First-principles data

DFT-LDA gives Cs4Pt2S2TeSe (space group Cm) an atomic volume of 30 A^3/atom.
r2SCAN meta-GGA gives In4GaAs2Sb3 (space group R3m) an atomic volume of 31 A^3/atom.
MACE-MPA-0 (machine-learned potential) predicts that CoRuPd4Al6 intermetallic (space group I4/mmm, No. 139) has an atomic volume of 14 A^3/atom.
BLYP gives AlB2-type CaSi2 (space group P6/mmm, No. 191) (at p = 10 GPa) an atomic volume of 19 A^3/atom. In the lab, CaSi2 (P-3m1) at ambient pressure shows a volume of 22.25 Å³/atom (diffraction).